[PBE] Ni3Cu3Sn2 (Pmm2), +1.5% shear strain between [010] and [001]: calculated band gap = 0.0 eV
[MACE-MPA-0+D3(BJ) (machine-learned potential)] Sr2PbTiO6 (I4/m, #87): volume = 13 Å³ per atom
[PBEsol+D3(BJ)] Cs4Au6S5 (P31m, #157), +4.5% biaxial strain in the (0001) plane, other dimensions held (remark: doubtful: it relaxed to a cell whose proportions differ from the given one's by over 8%): calculated band gap = 2.2 eV
[PBE] chalcopyrite copper aluminum sulfide: lattice constant a = 5.337 Å, lattice constant c = 10.55 Å, density = 3.419 g/cm³, mean distance to the nearest neighbour = 2.291 Å, shortest distance from S to its first shell of neighbours = 2.280 Å, longest distance from S to its first shell of neighbours = 2.324 Å; vs measured: a = 5.323, c = 10.44 Å (chalcopyrite, 298 K), density = 3.47 g/cm³ (chalcopyrite)
[PBEsol] CaCdF4 (P4/mmm, #123) (remark: without LO-TO splitting): highest zone-center phonon = 389 cm⁻¹
[HSE06] NaCl-type rubidium bromide: calculated band gap = 5.6 eV; vs measured: band gap = 7.7 eV (single crystal)
[GLLB-SC] H2SeO3 (P1), at 2 GPa: electron effective mass = 1.18 electron masses
[PBE] Zr3NbTi4Si8 (Pmm2, #25), -1.6% biaxial strain in the (001) plane: lattice constant a = 3.679 Å, lattice constant b = 7.519 Å, lattice constant c = 9.243 Å, density = 5.084 g/cm³, mean distance to the nearest neighbour = 2.605 Å, shortest distance from Zr to its first shell of neighbours = 2.675 Å
[PBEsol] niobium monocarbide (NbC) (P-6m2, #187): volume = 11 Å³ per atom; vs measured: NbC (Fm-3m): volume = 11.16 Å³/atom (diffraction)
[SevenNet-0 (machine-learned potential)] Si2Al3 (Immm, #71) (remark: doubtful: it relaxed to a cell whose proportions differ from the given one's by over 8%): volume = 16 Å³ per atom
[HSE06] In3GaTe2Se2 (F222, #22), -1% uniaxial strain along [001]: calculated band gap = 0.5 eV
[WC] K2NiF4-type strontium orthostannate (I4/mmm, #139): calculated smallest direct gap = 2.822 eV; vs measured: Sr2SnO4 (Cmce): optical gap = 4.6 eV (roughly, at an unstated temperature, by optical absorption)
[PBE] Ga2AlSb2As (P3m1, #156): formation energy = -0.2 eV per atom
[vdW-DF2] Si2GeSn (Cm, #8), +3.6% shear strain between [010] and [100]: calculated band gap = 0.0 eV
[r2SCAN] HfTi2Nb2N5 (R3m, #160), -1% uniaxial strain along [11-20]: density of states within about 0.2 eV of the Fermi level = 0.363 states/eV per atom, energy relative to the unstrained cell = 1.409 meV/atom, uniaxial stress, positive in tension = -4.065 GPa
[PBE] antifluorite Mg2Sn (Fm-3m) (remark: doubtful): density of states within about 0.2 eV of the Fermi level = 0.081 states/eV per atom
[PW91] Co3RuGeSi3 (R3, #146): density of states within about 0.2 eV of the Fermi level = 0.572 states/eV per atom, spin polarisation near the Fermi level = -53.80 %, largest spin moment on one atom = 0.298 μB
[PBE] MgZnSSe (P3m1, #156), +3% biaxial strain in the (0001) plane, other dimensions held: mean distance to the nearest neighbour = 2.500 Å, shortest distance from Se to its first shell of neighbours = 2.506 Å, longest distance from Se to its first shell of neighbours = 2.575 Å
[MACE-MPA-0+D3(BJ) (machine-learned potential)] ZnSnO3 (R3m) (remark: without LO-TO splitting): highest zone-center phonon = 549 cm⁻¹
[r2SCAN] TiCo6Ge3Si3 (P-6m2, #187), at 6 GPa: magnetic moment = 0.1 μB per atom
[optB88-vdW] RuIrCo (Imm2), -2.4% uniaxial strain along [001]: magnetic moment = 0.2 μB per atom
[PBE0] rutile germania (P42/mnm, #136), +1.6% biaxial strain in the (001) plane: calculated smallest direct gap = 3.688 eV; vs measured: unstrained GeO2 (rutile, P42/mnm): band gap = 4.68 eV
[SevenNet-0 (machine-learned potential)] Sr3ZrOsO7 (I4mm): volume = 15 Å³ per atom
[HSE06@PBE] Sb4S3SeTe2, two-dimensional (2D) nanosheet, +1.2% uniaxial strain in its plane, at right angles to a shortest lattice vector (remark: doubtful): electron affinity = 4.3 eV